crystal  symmetry  method  volume per atom [Å³/atom]  measured
BiNa$_2$Cs  #225  r2SCAN+rVV10  33.6  -
GaCoFe$_8$  #83  r²SCAN  11.8  -
K3Ru2Cl9  R3  r2SCAN+U  25.4  -
Be$_4$OF$_6$  #137  r2SCAN+rVV10  9.3  -
AgCsSi$_2$Te$_4$  #10  r2SCAN+rVV10  35.9  -
PdBa$_2$Cl$_2$  #164  PBE  34.7  -
RuSi$_4$P$_4$  #4  r²SCAN  16.9  -
TaCsB$_2$O$_6$  #31  HSE06  14.7  volume 14.41 Å³/atom (diffraction)
TiOSe  #198  r2SCAN+rVV10  14.1  -
zinc cyanamide  #152  r2SCAN+rVV10  13.9  ZnCN2 (I-42d): volume 13.16 Å³/atom (293 K, diffraction)
InIrHfMg  #216  optB86b-vdW  17.6  -
V$_3$MnLi$_2$O$_8$  #146  r2SCAN+U  10.3  -
Au$_3$Pd$_5$Ca$_4$  #10  r²SCAN  19.6  -
lanthanum fluoride  #194  PBE0  13.8  volume 13.70 Å³/atom (diffraction)
NaMgF3  Pnma  PBE  11.8  volume 11.23 Å³/atom (225 K, diffraction)
elpasolite ScNaRb$_2$F$_6$  -  r²SCAN  15.7  -
MoZrP$_4$  #8  r²SCAN  16.4  -
cesium arsenate  #217  r²SCAN  24.6  Cs3AsO4 (Pnma): volume 23.30 Å³/atom (diffraction)
NpRb$_2$O$_4$  #139  PBE  19.2  -
MnLi$_2$KF$_6$  #147  r2SCAN+U  11.5  -
FeHf$_4$P  #124  r²SCAN  18.1  -
Mn$_2$AgTlTe$_4$  #74  r2SCAN+rVV10  26.1  -
RbCrHfF7  Cmc21  r2SCAN+U  14.9  -
MoScCaO$_4$  #74  r2SCAN+U  13.5  -
silicon tetrafluoride  #121  rev-vdW-DF2  14.9  SiF4 (I-43m): volume 15.83 Å³/atom (diffraction)
Gd$_2$B$_3$  #63  r²SCAN  14.6  -
ZnNi$_8$  #139  r²SCAN  10.7  -
MnTaWO6  P42nm  r2SCAN+U  11.7  -
NbCr$_2$O$_6$  #12  r2SCAN+U  10.4  -
HgAg$_2$SiTe$_4$  #121  r2SCAN+rVV10  31.0  -
Co$_7$Fe$_4$Mn$_4$Si$_5$  #160  r²SCAN  11.0  -
TlAlS2  C2/c  PBE  28.6  -